V₃BN (Cmcm, #63) by r2SCAN meta-GGA -> net moment 0.00 μB per atom
AuLa₂LiO₆ (P2₁/c, #14) by r2SCAN meta-GGA -> net moment 0.00 μB per atom
MoSi2-type Al₂Os by r2SCAN meta-GGA -> bulk modulus 206 GPa
zincblende BePo (F4̄3m, #216) by HSE06 hybrid DFT -> computed least direct gap 2.52 eV
Zr₃Si₂ (P4/mbm, #127), spin-orbit: if heavy by r2SCAN meta-GGA -> phonon-limited resistivity at 300 K along the best direction in r2SCAN, with any correction for spin-orbit coupling 31.13 μΩ cm, ratio of the highest to the lowest resistivity by direction in r2SCAN, with any correction for spin-orbit coupling 1.15, phonon-limited resistivity at 77 K by Ziman's formula in r2SCAN, with any correction for spin-orbit coupling 4.18 μΩ cm, rise of the phonon-limited resistivity with temperature at 300 K in r2SCAN, with any correction for spin-orbit coupling 0.382 % per K, Drude lifetime of the electrons at 300 K in r2SCAN, with any correction for spin-orbit coupling 11.4 fs, plasma energy in r2SCAN, with any correction for spin-orbit coupling 3.54 eV
ScW2C3 (P63/mmc), (10-12) surface by DFT (PBEsol) -> surface energy 3.06 J/m²
Ca2Hf3O8 (C2/m) by r2SCAN0 (remark: without LO-TO splitting) -> top optical phonon 681 cm⁻¹
Sc4TiC4 (C2/m) by r2SCAN meta-GGA -> shear modulus 84 GPa, Young's modulus 203 GPa
VGaO₄ (C2/m, #12) by r2SCAN+U, of the electrons alone, at long wavelengths -> birefringence 0.347, refractive index 2.254
Al₂Ga₃La₃O₁₂ (Ia3̄d, #230) by r2SCAN meta-GGA -> volume 12.3 Å³ per atom
ZrScN₂ (R3̄m, #166) by DFT (PBEsol) -> resistivity at 300 K 11.5 μΩ cm
GaAgP₂Se₆ (P3̄1c, #163) by HSE06+D3 -> computed least direct gap 1.44 eV, density 5.32 g/cm³, energy above competing phases -20 meV/atom [measured: GaAgP2Se6 (α, orthorhombic, Pbca): band gap = 2.6 eV; GaAgP2Se6 (β, trigonal): density = 5.05 g/cm³ (calculated from lattice parameters, X-ray density)]
Zn₂La₄O (I4/mmm, #139) by r2SCAN meta-GGA -> shear modulus 22 GPa, Young's modulus 60 GPa
BaS₂ (P6₃/mmc, #194) by HSE06+D3 -> computed band gap 3.11 eV [measured: BaS2 (C2/c): band gap = 2.72 eV (nanostructure, diffuse reflectance)]
LiAlGe (F-43m) by r2SCAN meta-GGA -> density 3.33 g/cm³, energy above competing phases -155 meV/atom, cohesive energy 3.38 eV/atom
TiNiLa₂O₆ (P1̄, #2) by r2SCAN+U -> largest atomic moment 1.66 μB, magnetisation 0.00 T, lead of parallel spins over the best other order -56 meV per magnetic atom [measured: TiNiLa2O6 (P21/c): ordered moment = 2.05 μB (for Ni, 1.5 K, neutron powder diffraction)]
TiBeSi (P63/mmc), (11-24) surface by r2SCAN meta-GGA -> work function 4.43 eV
Al₁₀Ga₃ZnZrSc (P4mm, #99) by r2SCAN meta-GGA -> bulk modulus 95 GPa
Al₂CaC₂ (P3̄m1, #164) by r2SCAN meta-GGA -> energy of formation -0.36 eV per atom
SnAl₂Si₂O₈ (C2/c, #15) by r2SCAN meta-GGA -> energy of formation -2.84 eV per atom
ordered TiGe₁.₅Si₀.₅ (Pmma, #51) by r2SCAN, for the best-conducting or the mean polarisation (remark: above a zero of ε1 at 0.63 eV that is too damped to count) -> energy of the lowest plasmon for the best-conducting or the mean polarisation 18.49 eV
LiSc(CN2)2 (C2/m) by HSE06 hybrid DFT -> computed band gap 3.72 eV
Cu₃Ba₄Si₂₀ clathrate by r2SCAN meta-GGA -> volume 20.5 Å³ per atom
β-V2O5 (P21/m) by r2SCAN+rVV10 -> density 3.87 g/cm³, energy above competing phases 16 meV/atom, cohesive energy 5.94 eV/atom [measured: V2O5 (Pmmn): density = 3.35 g/cm³ (298 K), cohesive energy = 5.68 eV per atom (atomization enthalpy at 298 K, from measured heats, thermochemical cycle)]
Sc4Ga4Ti8TaNb3Sb4O48 (Cm) by r2SCAN meta-GGA -> shear modulus 101 GPa, Young's modulus 259 GPa
O3-RhNaO₂ (R3̄m, #166), temperature: 600, bands: hse06, doping: 21 by r2SCAN's bands fitted to HSE06's (with spin-orbit coupling) -> band gap of the bands used, in HSE06 with spin-orbit coupling, negative for an overlap 3.22 eV
InHg₃S₄ (I4̄2m, #121) by DFT (PBEsol) -> volume 26.1 Å³ per atom
(101̄3)-oriented BiHf₂S surface (P6₃/mmc, #194) by r2SCAN meta-GGA -> surface energy 0.85 J/m²
Mg₁₁Bi₂Ba₂Tl₂F₃₄ (P1̄, #2), temperature: 300 by r2SCAN meta-GGA -> lattice thermal conductivity in r2SCAN at 300 K in the best direction 1.31 W/(m K), mean lattice thermal conductivity with one isotope of each element at 300 K by the Boltzmann equation in r2SCAN 1.23 W/(m K), share of the heat-carrying phonons' scattering that is by four-phonon collisions at 300 K by the Boltzmann equation in r2SCAN 12.7 %, free path beyond which half of the heat is carried at 300 K by the Boltzmann equation in r2SCAN 14.5 nm, lattice thermal conductivity along a at 300 K by the Boltzmann equation in r2SCAN 1.21 W/(m K), lattice thermal conductivity along b at 300 K by the Boltzmann equation in r2SCAN 1.29 W/(m K)
beta-TeO₂ by r2SCAN meta-GGA -> bulk modulus 41 GPa [measured: bulk modulus = 51.3 GPa (orthorhombic)]
W₂Si₃As₃SeS₃ (P6̄, #174) by r2SCAN+rVV10 -> bulk modulus 43 GPa
Hf₂CN₂F₆ (P4/mbm, #127) by r2SCAN meta-GGA -> electronic permittivity 2.73, lowest optical vibration at Γ 20 cm⁻¹, highest vibration at Γ, with the longitudinal shift 2326 cm⁻¹